DFT results

chalcopyrite copper aluminium ditelluride / HSE / calculated direct band gap: 2.20 eV / calculated band gap with SOC: 1.99 eV [measured: band gap = 2.06 eV (chalcopyrite, 300 K), band gap = 2.06 eV]
PdPt3Hg4 (P4/mmm, No. 123), (210) surface / GGA-PBEsol / γ_surf: 1.12 J/m2
SrBPO5 (P3121) / HSE / calculated direct band gap: 7.43 eV
NaY3N3 (P4/mmm, No. 123) / r²SCAN / volume: 17.1 A^3/atom
KNbO3 (P4mm), (211) surface / r²SCAN / γ_surf: 0.93 J/m2
Nd4B4C4TeSe2 (Cmce, No. 64) / r2SCAN+rVV10 / volume: 15.9 A^3/atom
YBiO4 (P2_1/c, No. 14), (100) surface / HSE06, as a correction to r2SCAN+rVV10 (remark: about 1.6 eV more on a face of like energy; a learned potential puts a cut that couldn't be used 0.29 J/m² lower) / E_vac − E_VBM (HSE06): 6.52 eV / E_vac − E_CBM (HSE06, most stable face): 3.93 eV
SrYGaGeO6 (Pc, No. 7) / r2SCAN+rVV10 / volume: 11.0 A^3/atom
Ti3Os4Ge (Im-3m, No. 229) / r²SCAN / B_0: 270 GPa
PbThO4 (C2/c, No. 15) / HSE06+D3 / net magnetization: 0.00 μ_B/atom
Ni21In14Sn5Sb2 (P6/mmm, No. 191) / r²SCAN / modulus of rigidity (G): 50 GPa / modulus of elasticity: 131 GPa
PdPtTlIn (Cmcm, No. 63) / GGA-PBEsol / modulus of rigidity (G): 28 GPa / modulus of elasticity: 79 GPa
Hf7Ta2N9 (Fm-3m, No. 225) / r²SCAN / formation enthalpy: -1.71 eV/atom
alpha-tungsten hemicarbide (P-3m1, No. 164) / r²SCAN / volume: 12.5 A^3/atom
Ti2Pb2C (R-3m, No. 166) / r²SCAN / formation enthalpy: -0.43 eV/atom
Ni3V2O8 (nickel orthovanadate) (Cmce, No. 64) / r2SCAN+U (remark: the magnetic order is undecided) / net magnetization: 0.15 μ_B/atom
LiGdAg3Ir3(SO4)8 (P-1, No. 2), (100) surface / r²SCAN / γ_surf: 0.63 J/m2
Cs2Rb2PdTe2Cl2 (Cmmm) / r2SCAN+rVV10 / density ρ: 4.68 g/cm3 / energy above the convex hull of competing phases: 11 meV atom⁻¹ / cohesive energy: 3.25 eV/atom
Be4TiN4 (P2/c, No. 13) / r²SCAN / B_0: 219 GPa
CaHfZr2C2N2 (R3m, No. 160), (01-18) surface / r²SCAN / γ_surf: 1.39 J/m2
NbVC2 (R-3m) / r²SCAN / formation enthalpy: -0.54 eV/atom
CaTe2O7 (P3_121, No. 152) / r²SCAN / density ρ: 5.12 g/cm3 / energy above the convex hull of competing phases: 63 meV atom⁻¹ / cohesive energy: 4.14 eV/atom
Ag2SiS3 (Cmc2_1, No. 36) / r2SCAN+rVV10 / density ρ: 4.51 g/cm3 / energy above the convex hull of competing phases: 16 meV atom⁻¹ / cohesive energy: 3.85 eV/atom [measured: Ag2SiS3 (monoclinic, P21/c): density = 4.3988 g/cm³ (calculated from X-ray cell)]
Ba4Al6O12(O2) (R3m, No. 160) / r²SCAN / density ρ: 3.76 g/cm3 / cohesive energy: 6.05 eV/atom
Li2CuPS4 (I-4) / HSE / calculated direct band gap: 3.34 eV
BaPbScTaO6 (R3m, No. 160), (11-23) surface / r²SCAN / γ_surf: 1.18 J/m2
Zr3TiTe2 (P4mm, No. 99), (001) surface / optB86b-vdW / γ_surf: 0.30 J/m2
Zn3As2O6 (Pbam), In on Zn's site / the study of a defect in HSE06 (on r2SCAN's structures) / HSE06 donor transition level of the dopant below the conduction-band minimum: 1.77 eV / E_A − E_VBM of the defect (HSE06): 3.04 eV / depth of the deepest CTL from the closest band edge (HSE06 hybrid functional): 1.77 eV
AcCuBi2 (I4/mmm) / r2SCAN+rVV10 / modulus of rigidity (G): 25 GPa / modulus of elasticity: 67 GPa
W2Mo3O15 (P21), no spin / r2SCAN+U+rVV10 / calculated direct band gap: 2.33 eV
MgGa2Te4 (I-4, No. 82) / r²SCAN / volume: 32.7 A^3/atom
CsFeGe2O6 (I4_1/a, No. 88) / r2SCAN+U / density ρ: 3.99 g/cm3 / energy above the convex hull of competing phases: -2 meV atom⁻¹